[DD-r2SCANH with spin-orbit coupling] HI2N3Sr6 (P-3m1): calculated E_gap = 3.5 eV
[DFT-r2SCAN] CaInPd (P-62m): E_form = -0.7 eV/atom
[r2SCAN+rVV10, for the best-conducting or the mean polarisation] C2Cl2Hf4N (P-3m1): lowest plasmon energy for the electric field along the most conductive direction or averaged over directions = 2.21 eV
[DFT-PBEsol] Be4C4LaLi (P4/mmm): logarithmic average phonon frequency ω_log = 33.9 meV, clean-limit London penetration depth = 62 nm, ξ_clean = 37 nm, spread of SC gap Δ(k) over the FS = 65 %, product λ⟨ω²⟩ of EPC constant and mean square phonon frequency = 1701 meV²
[DFT-r2SCAN] NdTiO2N (Pnma): E_form = -2.9 eV/atom
[DFT-r2SCAN] Ge3S2Se (Cmc2_1): E_form = -0.2 eV/atom
[a learned potential, harmonic, on a structure that the potential relaxed and DFT didn't] TaH (Cccm), element: H: MLIP-predicted lowest ω_opt(Γ) (< 0 if imaginary) = 118 1/cm, MLIP highest zone-center phonon frequency without the non-analytical correction = 1540 1/cm, phonon ω_min over cell-doubling q (ML potential, < 0 if imaginary) = 75 1/cm, most negative phonon frequency (MLIP, 0 if no imaginary modes) = 0 1/cm, MLIP maximum phonon frequency = 1541 1/cm, ⟨ωph⟩ (ML potential) = 757 1/cm
[r2SCAN+U] wurtzite cobaltous oxide: total magnetic moment per atom = 0.0 μ_B/atom
[DFT-r2SCAN] Na2AuP (Cmcm): total magnetic moment per atom = 0.0 μ_B/atom
[DFT-HSE06] ilmenite-type silver metaantimonate: calculated E_gap = 1.9 eV; vs observed: band gap 2.5 eV (ilmenite, ceramic, 300 K, spectroscopic ellipsometry)
[DFT-r2SCAN] N5Nb4 (I4/m): root-mean-square band velocity at EF = 7.50 10⁵ m/s
[DFT-r2SCAN] BaInP2Sn (P-3m1): E_form = -0.7 eV/atom
[DFT-r2SCAN] Au4BaSb2 (R-3m): mean atomic volume = 25 A^3/atom
[DFT-r2SCAN] Y2TeF4 (R-3m): density = 5.84 g/cm^3, energy relative to competing phases = 51 meV/atom, cohesive energy Ec = 5.78 eV/atom
[r2SCAN+rVV10] LiO2Sb (C2/c): mean atomic volume = 15 A^3/atom
[DFT-r2SCAN] As2Au2Ba (I4/mmm): total magnetic moment per atom = 0.0 μ_B/atom